First-principles data

Crystal  Space group  Theory  Calculated energy band gap [eV]  experimental value
Zn2Si2SbAs3  C2  G0W0 with spin-orbit coupling  1.4  -
Ag4ZrTe4  P2/m  HSE06  0.1  -
CaZnO2  Pnma  HSE06  3.7  -
BiTaO4  Pnna  DD-RSH-CAM with spin-orbit coupling  5.0  BiTaO4 (P-1): band gap = 3.06 eV (powder, UV-vis diffuse reflectance)
chalcopyrite CuGaTe2  -  an optimally tuned hybrid with spin-orbit coupling  1.2  band gap = 1.24 eV (300 K, p-type)
Ga7AlP8  F-43m  DD-r2SCANH with spin-orbit coupling  2.4  -
Sr3(AsO4)2  R-3m  DD-RSH-CAM with spin-orbit coupling  8.2  -
HgCdSbBr  Pmma  r2SCAN+rVV10  1.2  -
CsLu2Cu3Se5  Cmcm  DD-r2SCANH with spin-orbit coupling  2.2  -
K3Au3Sb2  R-3m  G0W0 with spin-orbit coupling  1.6  -
SrCa2As2  P-3m1  HSE06  2.2  -
SrCu16Hg7Ge8S32  Cm  r2SCANh  1.1  -